GaIn3As4 [P-3m1]
functional: r2SCAN+D3(BJ)
volume: 21.8 Å³ per atom

RhSn2 [I4/mcm], +2% biaxial strain in the (110) plane
functional: GGA-PBEsol
volume: 19.8 Å³ per atom
experiment: unstrained RhSn2 (I4/mcm): volume = 19.25 Å³/atom (diffraction)

AgPtCu$_4$ [F$\bar{4}$3m]
functional: LDA
volume: 12.4 Å³ per atom

Ta$_6$NiPt$_3$ [Amm2], +1.5% biaxial strain parallel to (100)
functional: GGA-PBEsol
volume: 16.5 Å³ per atom

SrCaNCl [P$\bar{6}$m2]
functional: GGA-PBEsol
volume: 20.4 Å³ per atom

rock-salt ScS [Fm$\bar{3}$m], -1.5% axial strain in the [001] direction
functional: optB86b-vdW
volume: 17.2 Å³ per atom
experiment: unstrained ScS (Fm-3m): volume = 17.23 Å³/atom (diffraction)

Sr2ScSbO6 [I4/m], -0.8% biaxial strain in the (110) plane
functional: MACE-MPA-0 (machine-learned potential)
volume: 13.3 Å³ per atom

NbGaBr6 [R-3]
functional: r²SCAN
volume: 31.7 Å³ per atom

Ba$_3$As$_2$ [P$\bar{3}$m1]
functional: r²SCAN
volume: 38.2 Å³ per atom

Pt3Au2 [P-3m1]
functional: GGA-PBEsol
volume: 15.8 Å³ per atom

Hf$_3$MoN$_4$ [I4/mmm]
functional: r²SCAN
volume: 11.3 Å³ per atom

LaAg$_3$Al$_2$ [P6/mmm]
functional: GGA-PBEsol
volume: 19.7 Å³ per atom
experiment: volume = 20.21 Å³/atom (diffraction)

Mg$_3$Sc$_6$Hf$_2$Ti [Cmmm]
functional: HISS+SOC
volume: 23.2 Å³ per atom

BaMn$_2$Bi$_2$ [P$\bar{3}$m1]
functional: r²SCAN
remark: not the ground state
volume: 33.0 Å³ per atom

TaAs [I4$_1$md], +0.5% axial strain in the [001] direction
functional: r2SCAN+SOC
volume: 17.4 Å³ per atom

Cd$_3$HgS$_2$Te$_2$ [P3m1], +1% axial strain in the [0001] direction
functional: Stillinger-Weber (force field)
volume: 29.2 Å³ per atom